First-principles data

According to LDA, a sheet of PtSe2 (R-3m) (2 layers) has a theoretical bandgap energy of 0.77 eV. In the lab, PtSe2 (1T monolayer, P-3m1) shows a band gap of 1.79 eV (monolayer, film, scanning tunneling spectroscopy).

According to PBEsol, the (010) Au$_2$BaSe$_4$V surface (I222) (film thickness 7.8 Å) has a theoretical bandgap energy of 0.00 eV.

According to HSE12s, a slab cut parallel to the (11$\bar{2}$0) plane of CuPt$_2$Sc$_4$Zn (slab thickness ca. 9 Å, Miller indices {110} in the underlying cubic lattice, Ni substitution at the outermost Cu positions) has a theoretical bandgap energy of 0.00 eV.

At the HSE06 level, the (110) surface of V4Mo5 (I4/mmm) (12.9 Å film) shows a theoretical bandgap energy of 0.00 eV.

According to HSE06, the (111) Ca$_2$Rh surface (Fm$\bar{3}$m) (film thickness 11.8 Å) has a theoretical bandgap energy of 0.00 eV.

At the HSE06+D3(BJ) level, Ta2W2O11 (R-3m) shows a theoretical bandgap energy of 4.29 eV.

According to HSE12+SOC, the (100) AlGeSc surface (C2/m) (film thickness 8.2 Å) has a theoretical bandgap energy of 0.00 eV.

At the HSE06 level, a (100) film of Zr3Ga3Al (about 10 Å thick (on the ordered crystal's own axes)) shows a theoretical bandgap energy of 0.00 eV.

At the HSE12s level, a sheet of Ge4Se3Te (P21/m) (1 layer) shows a theoretical bandgap energy of 1.54 eV.

At the HSE06 level, the (010) AgAlCdTe$_3$ surface (Cm) (film thickness 8.9 Å) shows a theoretical bandgap energy of 2.39 eV.

At the HSE06+D3 level, a sheet of Mo2SSeTe2 (Cm) (1 layer) shows a theoretical bandgap energy of 1.84 eV.

According to r2SCAN, a slab cut parallel to the (001) plane of RhTi (roughly 8 Å in thickness, outermost Rh sites occupied by Ir) has a theoretical bandgap energy of 0.00 eV.